First-principles data

With BEEF-vdW, we obtain for trigonal K2AlF6 (space group #164) a density of states within about 0.2 eV of the Fermi energy of 1.558 states/eV per atom.
Calculations on MgLuNO (space group Pmma) with DFT (PBEsol) yield an atomic volume of 13 Å³/atom.
With MS0, we obtain for TiAs (space group P63/mmc) a density of states within about 0.2 eV of the Fermi energy of 0.428 states/eV per atom.
Calculations on ZnPb3S3Se (space group R3m) with DFT (PBEsol) yield a formation enthalpy of -0.5 eV/atom.
With HSE06 hybrid DFT, we obtain for tetragonal AuCuIn2Te4 (space group #121) a calculated band gap Eg of 0.4 eV.
Calculations on Ga2BP3 (space group P3m1) (on the lattice of Ga2BAs3) with DFT (PBEsol) yield a calculated minimum direct energy gap of 0.618 eV.
With DFT (PBEsol), we obtain for cubic WMn2Si (space group #225) an atomic volume of 12 Å³/atom.
Calculations on Al2SiSe (space group I-42d) with r2SCAN meta-GGA yield a calculated minimum direct energy gap of 1.646 eV.
Calculations on orthorhombic VPd5 (space group #65) with PET-OMat-S (machine-learned potential) yield a bulk modulus of 173 GPa.
With r2SCAN meta-GGA, we obtain for LN-type zinc metatitanate (+3% (0001) biaxial strain, out-of-plane dimension fixed) a mean distance to the closest neighbouring atom of 1.910 Å, a shortest Ti–X distance (X in the first shell) of 1.870 Å and a distance from Ti to its farthest first-shell neighbor of 1.870 Å.
Calculations on cubic ScNi4Cu (space group #216) with WC yield a density of states within about 0.2 eV of the Fermi energy of 1.048 states/eV per atom.
With HLE16, we obtain for tetragonal Y2VSbO8 (space group #119) a calculated minimum direct energy gap of 3.385 eV.
With HSE06 hybrid DFT, we obtain for tetragonal Cd2SnPbBi4 (space group #82) a calculated band gap Eg of 0.0 eV.
With r2SCAN meta-GGA, we obtain for LuSc2N (space group R-3m) (remark: doubtful) a phonon contribution to the basal-plane electrical resistivity at room temperature of 215.7 uOhm cm, a phonon-induced electrical resistivity in the c direction at room temperature of 167.8 uOhm cm, a λe-ph of 2.198 and an electron mean free path at room temperature of 1.079 nm.
With r2SCAN+SOC, we obtain for hexagonal Ag2B (space group #194) a density of states within about 0.2 eV of the Fermi energy of 0.344 states/eV per atom.
Calculations on Nb4CSb2P (space group P-3m1) with r2SCAN meta-GGA yield a formation enthalpy of -0.5 eV/atom.
With MACE-MPA-0 (machine-learned potential), we obtain for cubic Fe3Ge (space group #221) an atomic volume of 12 Å³/atom. When Fe3Ge (P63/mmc) is measured, the volume is 12.21 Å³/atom (diffraction).
With MACE-MPA-0 (machine-learned potential), we obtain for hexagonal LiHfNO (space group #187) a lowest zone-centre optic mode frequency (negative when imaginary) of 214.2 cm-1.
With r2SCAN meta-GGA, we obtain for Ge2O3 (space group R-3) a CBM effective mass of 1.19 mₑ.
With DFT (PBEsol), we obtain for tetragonal MgNa2SnS4 (space group #82) (remark: doubtful: it relaxed to a cell whose proportions differ from the given one's by over 8%) a CBM effective mass of 0.33 mₑ.
Calculations on orthorhombic Mg2OS (space group #59) (+0.8% isotropic strain within the (001) plane) with r2SCAN+D3(BJ) yield a calculated minimum direct energy gap of 3.938 eV.
Calculations on hexagonal V2CSb (space group #194) with HSE06 hybrid DFT yield a formation enthalpy of -0.4 eV/atom.
With SevenNet-0+D3(BJ) (machine-learned potential), we obtain for ZnCd2O3 (space group Cmc21) a Hill shear modulus of 22.13 GPa, a VRH-averaged elastic modulus E of 62.27 GPa, a frequency of the highest optical mode at Γ in the computed cell of 506.3 cm-1, a ΔE_mix vs. P63mc ZnO and P63mc CdO of -1.565 meV atom⁻¹, a Hill-averaged Poisson ratio of 0.407 and a polycrystalline longitudinal elastic wave velocity vl of 4.752 km s⁻¹.
With DFT (PBEsol), we obtain for tetragonal ordered Sr0.5Ba0.5O (space group #141) a lowest zone-centre optic mode frequency (negative when imaginary) of 85.70 cm-1.
Calculations on orthorhombic YPb2 (space group #63) (+1.5% isotropic strain within the (100) plane) with WC (remark: doubtful) yield a density of states within about 0.2 eV of the Fermi energy of 0.480 states/eV per atom.
Calculations on Ga2Al2As3Sb (space group C2) with PET-OMAD-S+D3(BJ) (machine-learned potential) yield a Hill shear modulus of 35.80 GPa, a VRH-averaged elastic modulus E of 90.93 GPa, a Hill-averaged Poisson ratio of 0.270, an empirically predicted hardness HV of 5.406 GPa, a polycrystalline longitudinal elastic wave velocity vl of 4.878 km s⁻¹ and a shear sound speed (polycrystalline) of 2.739 km s⁻¹.
With mTASK, we obtain for orthorhombic BaAu2TiTe4 (space group #23) a hole effective mass (harmonic mean over directions) of 0.514 mₑ.
With DFT (PBEsol), we obtain for Cd2SnGeAs4 (space group I-42m) an atomic volume of 26 Å³/atom.
Calculations on InAl2N3 (space group Cmc21) with PET-OMAD-S (machine-learned potential) yield an atomic volume of 12 Å³/atom.
With r2SCAN meta-GGA, we obtain for orthorhombic TaPt (space group #63) (-1.5% isotropic strain within the (010) plane) a lowest zone-centre optic mode frequency (negative when imaginary) of 88.90 cm-1.
With HSE06 hybrid DFT, we obtain for tetragonal Ti2NiAu (space group #99) (+1.2% isotropic strain within the (100) plane) an atomic volume of 15 Å³/atom.
Calculations on orthorhombic ordered Ge0.1Si0.9 (space group #44) with DFT (PBEsol) (remark: without LO-TO splitting) yield a top zone-centre optical mode of 502 cm-1.